Co2ZrSi2 in I4/mmm, -3% biaxial strain in the (110) plane
functional: GGA-PBE
lattice constant a: 3.727 Å
lattice constant c: 9.384 Å
density: 6.769 g/cm³
mean distance to the nearest neighbour: 2.334 Å
shortest distance from Co to its first shell of neighbours: 2.215 Å
longest distance from Co to its first shell of neighbours: 2.215 Å

Al₂Ga₂GeO₈ in Cm, uniaxial strain ∥ [001]: +1%
functional: GGA-PBEsol
lattice constant a: 11.96 Å
lattice constant b: 2.963 Å
lattice constant c: 9.390 Å
density: 4.803 g/cm³
mean distance to the nearest neighbour: 1.831 Å
shortest distance from O to its first shell of neighbours: 1.766 Å

Al₂Hf₄CN in P3̄m1
functional: GGA-PBE
lattice constant a: 3.242 Å
lattice constant c: 14.30 Å
density: 10.13 g/cm³
mean distance to the nearest neighbour: 2.433 Å
shortest distance from Al to its first shell of neighbours: 2.960 Å
longest distance from Al to its first shell of neighbours: 3.242 Å

TiOCl (titanium(III) oxide chloride) in Pmmn, (001) biaxial strain, ε = +1.5%
functional: r2SCAN+D3(BJ)
lattice constant a: 3.295 Å
lattice constant b: 4.057 Å
lattice constant c: 7.328 Å
density: 3.367 g/cm³
mean distance to the nearest neighbour: 2.161 Å
shortest distance from Ti to its first shell of neighbours: 2.030 Å
measured: TiOCl (orthorhombic layered, Pmmn): a = 3.789 Å (293 K, powder x-ray diffraction, on the paper's own axes); unstrained TiOCl (Pmmn): density 3.14 g/cm³ (298 K)

CoRhRuNb in Pmmm, (001) biaxial strain, ε = +4.5%
functional: GGA-PBEsol
lattice constant a: 3.897 Å
lattice constant b: 3.935 Å
lattice constant c: 3.653 Å
density: 10.55 g/cm³
mean distance to the nearest neighbour: 2.671 Å
shortest distance from Ru to its first shell of neighbours: 2.671 Å

MoZrC2 in P63mc, at 6 GPa
functional: GGA-PBE
lattice constant a: 3.615 Å
lattice constant c: 9.687 Å
density: 6.398 g/cm³
mean distance to the nearest neighbour: 2.013 Å
mean distance from the Zr site to its 4 nearest neighbours: 2.178 Å

Si₃CSn₂ in P3m1, (0001) biaxial strain, ε = +3%
functional: r2SCAN meta-GGA
lattice constant a: 3.995 Å
lattice constant c: 9.540 Å
density: 4.203 g/cm³
mean distance to the nearest neighbour: 2.233 Å
shortest distance from C to its first shell of neighbours: 1.897 Å
longest distance from C to its first shell of neighbours: 1.897 Å

TlCu₂LaBa₂O₇ in Pmm2, uniaxial strain ∥ [001]: +1%
functional: r2SCAN meta-GGA
lattice constant a: 3.889 Å
lattice constant b: 12.62 Å
lattice constant c: 3.973 Å
density: 7.300 g/cm³
mean distance to the nearest neighbour: 2.172 Å
shortest distance from Ba to its first shell of neighbours: 2.617 Å

bcc strontium
functional: GGA-PBEsol
lattice constant a: 4.677 Å
density: 2.844 g/cm³
mean distance to the nearest neighbour: 4.050 Å
shortest distance from Sr to its first shell of neighbours: 4.050 Å
longest distance from Sr to its first shell of neighbours: 4.050 Å
measured: a = 4.85 Å (γ, bcc, high-temperature phase, stable above 813 K), density 2.52 g/cm³ (γ, bcc, high-temperature phase, actual measurement temperature unclear)

ordered Ga₀.₅Al₀.₅P₀.₇₅As₀.₂₅ in Pm, uniaxial strain ∥ [100]: +2.4%
functional: GGA-PBEsol
lattice constant a: 6.906 Å
lattice constant b: 3.868 Å
lattice constant c: 12.85 Å
density: 3.547 g/cm³
mean distance to the nearest neighbour: 2.378 Å
shortest distance from Ga to its first shell of neighbours: 2.359 Å

GeSb (germanium antimonide) in Fm3̄m
functional: GGA-PBE
lattice constant a: 5.821 Å
density: 6.546 g/cm³
mean distance to the nearest neighbour: 2.911 Å
shortest distance from Ge to its first shell of neighbours: 2.911 Å
longest distance from Ge to its first shell of neighbours: 2.911 Å

In5P4As in R3m
functional: GGA-PBE
lattice constant a: 4.246 Å
lattice constant c: 52.01 Å
density: 4.743 g/cm³
mean distance to the nearest neighbour: 2.588 Å
shortest distance from In to its first shell of neighbours: 2.579 Å
longest distance from In to its first shell of neighbours: 2.670 Å

NbLiNaO₂ in P3m1, P = 7.5 GPa
functional: GGA-PBE
lattice constant a: 2.880 Å
lattice constant c: 8.129 Å
density: 4.404 g/cm³
mean distance to the nearest neighbour: 2.083 Å
shortest distance from O to its first shell of neighbours: 1.916 Å
longest distance from O to its first shell of neighbours: 2.263 Å

cubic AgRb₂SbCl₆
functional: r2SCAN meta-GGA
lattice constant a: 10.61 Å
density: 3.410 g/cm³
mean distance to the nearest neighbour: 2.863 Å
shortest distance from Ag to its first shell of neighbours: 2.668 Å
longest distance from Ag to its first shell of neighbours: 2.668 Å

Ni₃Pd₃FeMn in P4̄m2, (001) biaxial strain, ε = -1%
functional: GGA-PBEsol
lattice constant a: 3.642 Å
lattice constant c: 7.488 Å
density: 10.13 g/cm³
mean distance to the nearest neighbour: 2.542 Å
shortest distance from Pd to its first shell of neighbours: 2.544 Å
longest distance from Pd to its first shell of neighbours: 2.702 Å

Ni₃CoSi₄ in R3
functional: GGA-PBEsol
lattice constant a: 6.290 Å
lattice constant c: 7.648 Å
density: 6.602 g/cm³
mean distance to the nearest neighbour: 2.329 Å

CuPt-ordered InGaSb2 in R3m
functional: GGA-PBEsol
lattice constant a: 4.467 Å
lattice constant c: 21.95 Å
density: 5.622 g/cm³
mean distance to the nearest neighbour: 2.695 Å

NiCoFeMn in P2/m, (001) biaxial strain, ε = -0.75%
functional: GGA-PBE
lattice constant a: 4.328 Å
lattice constant b: 2.454 Å
lattice constant c: 4.362 Å
density: 8.702 g/cm³
mean distance to the nearest neighbour: 2.454 Å
shortest distance from Mn to its first shell of neighbours: 2.454 Å

ordered InGa₀.₅Al₀.₅O₃ in P6̄m2, (112̄0) biaxial strain, ε = -1.5%
functional: GGA-PBE
lattice constant a: 3.305 Å
lattice constant c: 11.94 Å
density: 6.118 g/cm³
mean distance to the nearest neighbour: 1.965 Å
shortest distance from In to its first shell of neighbours: 2.182 Å
longest distance from In to its first shell of neighbours: 2.206 Å

Pt2Ni2GeSi3 in Pm, +0.8% biaxial strain in the (001) plane
functional: GGA-PBEsol
lattice constant a: 5.427 Å
lattice constant b: 3.502 Å
lattice constant c: 5.801 Å
density: 10.01 g/cm³
mean distance to the nearest neighbour: 2.329 Å
shortest distance from Ge to its first shell of neighbours: 2.347 Å

Al4P2AsSb in Pmm2, +1.5% uniaxial strain along [100]
functional: GGA-PBE
lattice constant a: 4.116 Å
lattice constant b: 8.120 Å
lattice constant c: 5.693 Å
density: 3.199 g/cm³
mean distance to the nearest neighbour: 2.458 Å
shortest distance from Al to its first shell of neighbours: 2.425 Å

NiPt₃Te₄ in R3m
functional: rev-vdW-DF2
lattice constant a: 3.945 Å
lattice constant c: 39.80 Å
density: 10.72 g/cm³
mean distance to the nearest neighbour: 2.590 Å

MnCrO₄ in P2₁/m, uniaxial strain ∥ [001]: -1.6%
functional: GGA-PBEsol
lattice constant a: 4.684 Å
lattice constant b: 2.875 Å
lattice constant c: 8.971 Å
density: 4.700 g/cm³
mean distance to the nearest neighbour: 1.877 Å
shortest distance from O to its first shell of neighbours: 1.867 Å

WMoSe3Te in P3m1
functional: rev-vdW-DF2
lattice constant a: 3.360 Å
lattice constant c: 26.64 Å
density: 8.218 g/cm³
mean distance to the nearest neighbour: 2.578 Å